DFT results

Compound  Symmetry  Case  Functional  V/N [A^3/atom]  measured
rutile RuO<sub>2</sub>  -  -0.5% uniaxial strain along [110]  GFN1-xTB (tight binding)  10.5  unstrained RuO2 (P42/mnm): volume = 10.45 Å³/atom (diffraction)
hexagonal close-packed Mg  -  -  PET-OMAD-S (machine-learned potential)  22.4  volume = 23.24 Å³/atom (diffraction)
trigonal MgGeN<sub>2</sub>  P3m1  +1.5% biaxial strain in the (0001) plane  DFT-PBEsol  12.3  -
In2AlN3  I-4m2  +1.2% uniaxial strain along [001]  DFT-PBEsol  13.7  -
trigonal Ni<sub>2</sub>Ga<sub>3</sub>  P-3m1  -  DFT (r2SCAN)  13.6  volume = 13.89 Å³/atom (diffraction)
cubic BeTe  F-43m  -  PET-OMAD-S (machine-learned potential)  22.1  -
cubic GaP  -  -  DFT (LDA)  19.6  volume = 20.24 Å³/atom (diffraction)
otavite (CdCO3)  R-3c  -  DFT-PBEsol  11.5  volume = 11.39 Å³/atom (diffraction)